Computed values

We ran PET-OMAD-S (machine-learned potential) on Tl4Pt2S2TeSe (Cm) (on the lattice of Cs4Pt2S2TeSe) (remark: without LO-TO splitting) and found that its ω<sub>max</sub>(Γ) is 285 cm^-1.
We ran DFT-PBEsol on CaNiCN (P4/nmm) (remark: without LO-TO splitting) and found that its ω<sub>max</sub>(Γ) is 1350 cm^-1.
When Si<sub>4</sub>GeSn<sub>3</sub> (Pmm2) (+1.6% (010) biaxial strain) is calculated with MACE-MPA-0 (machine-learned potential) (remark: without LO-TO splitting), the ω<sub>max</sub>(Γ) is 377 cm^-1.
We ran DFT (LDA) on ZrAuCuZn (F-43m) and found that its DOS within ~0.2 eV of E<sub>F</sub> is 0.327 states/eV per atom and its Fermi-surface average of v<sub>F</sub> is 5.523 10⁵ m/s.
We ran DFT-PBEsol on Y<sub>6</sub>N<sub>3</sub>S<sub>2</sub>O (C2/m) (in the unit cell of Sc<sub>6</sub>N<sub>3</sub>S<sub>2</sub>O) and found that its DOS within ~0.4 eV of E<sub>F</sub> is 0.218 states/eV per atom.
We ran PET-OMat-S+D3(BJ) (machine-learned potential) on OsBiSb (Pmn2<sub>1</sub>) and found that its volume per atom is 22.7 A^3/atom.
We ran DFT-r2SCAN on La3YO (Pm-3m) (at 1 GPa) (remark: without LO-TO splitting) and found that its ω<sub>max</sub>(Γ) is 275 cm^-1.
When TaNbMn2 (P4/mmm) is calculated with DFT-HSE06, the calculated bandgap is 0.00 eV.
As measured, unstrained CsPbBr3 (Pnma) has a volume of 39.83 Å³/atom (diffraction). When orthorhombic CsPbBr<sub>3</sub> (Pnma) (ε_[100] = -1.2%, uniaxial) is calculated with DFT-r2SCAN, the volume per atom is 38.3 A^3/atom.
We ran PET-OMat-S (machine-learned potential) on RuGeSi (P-62m) (remark: doubtful: the cell is unstable against strain in DFT) and found that its Hill shear modulus is 11.14 GPa, its E<sub>Hill</sub> is 32.58 GPa, its second-order elastic constant C<sub>11</sub> is 171.7 GPa, its second-order elastic constant C<sub>12</sub> is 166.8 GPa, its second-order elastic constant C<sub>13</sub> is 114.3 GPa and its second-order elastic constant C<sub>33</sub> is 164.3 GPa.
We ran DFT-PBEsol on Sr2NiCu (Amm2) (remark: without LO-TO splitting) and found that its ω<sub>max</sub>(Γ) is 211 cm^-1.
In the lab, BN (hexagonal (layered), P63/mmc) shows a smallest direct gap of 6.42 eV (film, 300 K, photocurrent excitation spectroscopy). We ran DFT (LDA) on c-BN (ε_[001] = +1.2%, uniaxial) and found that its calculated direct band gap is 8.583 eV.
We ran WC on La3Ga2 (I4/mmm) (-1.5% biaxial strain in the (001) plane) and found that its DOS within ~0.2 eV of E<sub>F</sub> is 1.051 states/eV per atom, its E<sub>strain</sub> is 0.971 meV/atom and its mean in-plane stress σ<sub>∥</sub> (positive = tensile) is -0.465 GPa.
We ran DFT-PBEsol on SrCuP (P-6m2) and found that its second-order elastic constant C<sub>13</sub> is 33.69 GPa, its second-order elastic constant C<sub>33</sub> is 117.0 GPa, its second-order elastic constant C<sub>44</sub> is 39.81 GPa, its Hill-averaged Poisson ratio is 0.229, its polycrystalline longitudinal sound velocity is 5.267 km/s and its polycrystalline transverse sound velocity is 3.121 km/s.
We ran DFT (LDA) on Sc<sub>2</sub>InN<sub>3</sub> (I4/mmm) (+0.75% (001) biaxial strain) and found that its calculated bandgap is 0.40 eV.
When SnCd<sub>3</sub>Te<sub>4</sub> (I-42m) is calculated with LAK, the volume per atom is 40.2 A^3/atom.